First-principles data

bismuth ferrite (R-3c) was studied in hybrid DFT (HSE06), where its volume per atom equals 11.9 Å3/atom. In experiments on BiFeO3 (R3c), the volume is 12.47 Å³/atom (295 K, diffraction).